Computed values

Task: estimate the MS2 result for KNaCaSn (F-43m).
Answer: computed lowest direct band-gap energy E_dir 1.316 eV

Experiment gives unstrained Ba2WO5 (Pnma) a band gap of 3.9 eV (powder, UV-vis diffuse reflectance).
Task: estimate the DFT (LDA) result for Ba2WO5 (Pnma, no. 62) (+1% strain applied along the [001] axis).
Answer: computed lowest direct band-gap energy E_dir 2.810 eV

Q: What does hybrid DFT (HSE06) give for In2GaAlP4 (Pm, no. 6)?
A: The computed lowest direct band-gap energy E_dir is 1.780 eV.

When unstrained Cu2ZnSiTe4 (stannite, I-42m) is measured, the band gap is 1.47 eV (300 K, direct).
Q: What does hybrid DFT (HSE06) give for stannite-type Cu2ZnSiTe4 (+1.5% axial strain along [110] at fixed cross-section)?
A: The computed lowest direct band-gap energy E_dir is 1.066 eV, the E(ε) − E(0) is 1.595 meV per atom and the longitudinal stress in uniaxial tension (+) or compression (−) is 1.362 GPa.